{"formula": "MgO3Pt", "sg": "R-3", "xc": "HSE06", "theoretical smallest direct gap [eV]": 3.95}
{"formula": "Ag3AsS4", "sg": "Pmn2_1", "xc": "HSE06", "theoretical smallest direct gap [eV]": 1.73, "theoretical E_gap with SO coupling [eV]": 1.70}
{"formula": "chalcopyrite AgInS2", "sg": "I-42d", "xc": "r2SCAN+rVV10", "theoretical smallest direct gap [eV]": 0.79, "experimental value": "band gap 1.91 eV (chalcopyrite, 300 K, direct, photoconductivity)"}
{"formula": "ferroelectric LiNbO3", "sg": "R3c", "xc": "HSE06", "theoretical smallest direct gap [eV]": 5.18, "calculated density [g/cm3]": 4.66, "formation energy ΔEcp relative to the most competing phases [meV/atom]": -27, "experimental value": "smallest direct gap 4.12 eV (optical absorption), density 4.7 g/cm³ (single crystal, Li-deficient)"}
{"formula": "Al4As3Sb", "sg": "P-43m", "xc": "HSEsol", "theoretical smallest direct gap [eV]": 1.30, "theoretical E_gap with SO coupling [eV]": 1.15, "calculated density [g/cm3]": 3.93, "formation energy ΔEcp relative to the most competing phases [meV/atom]": 29}
{"formula": "Cu2NaNbS4", "sg": "Ama2", "xc": "HSE06", "theoretical smallest direct gap [eV]": 2.72}
{"formula": "Pb2TiO(AsO4)2", "sg": "P21/c", "xc": "HSE06", "theoretical smallest direct gap [eV]": 4.13, "calculated density [g/cm3]": 6.52, "formation energy ΔEcp relative to the most competing phases [meV/atom]": 9}
{"formula": "pirquitasite (Ag2S4SnZn)", "sg": "I-4", "xc": "r2SCAN", "theoretical smallest direct gap [eV]": 0.96}